* Ti₃NiSi₄ (Pm), biaxially strained by +1% in the (001) plane: GGA-PBEsol volume per atom 13.8 Å³ per atom
* Ta₂WMoS₈ (Pmm2), biaxially strained by -1% in the (010) plane: r2SCAN+D3(BJ) volume per atom 18.4 Å³ per atom
* NbMoCN (P3m1), +0.5% axial strain in the [0001] direction: PET-MAD-S 1.6 (machine-learned potential) volume per atom 10.5 Å³ per atom
* Cu₂InAlO₄ (R-3m), +3% axial strain in the [0001] direction: MACE-MPA-0 (machine-learned potential) volume per atom 12.4 Å³ per atom
* ScAlO₃ (C2/m), biaxially strained by +0.8% in the (001) plane: GGA-PBEsol volume per atom 11.3 Å³ per atom [experiment: unstrained ScAlO3 (Pnma): volume = 9.30 Å³/atom (diffraction)]
* SiMoN₂ (P4/mmm): r2SCAN meta-GGA volume per atom 9.9 Å³ per atom
* rock-salt ScS: GGA-PBE volume per atom 17.8 Å³ per atom [experiment: volume = 17.23 Å³/atom (diffraction)]
* La₃Co₃Sb₄ (I-43d): GGA-PBE volume per atom 23.4 Å³ per atom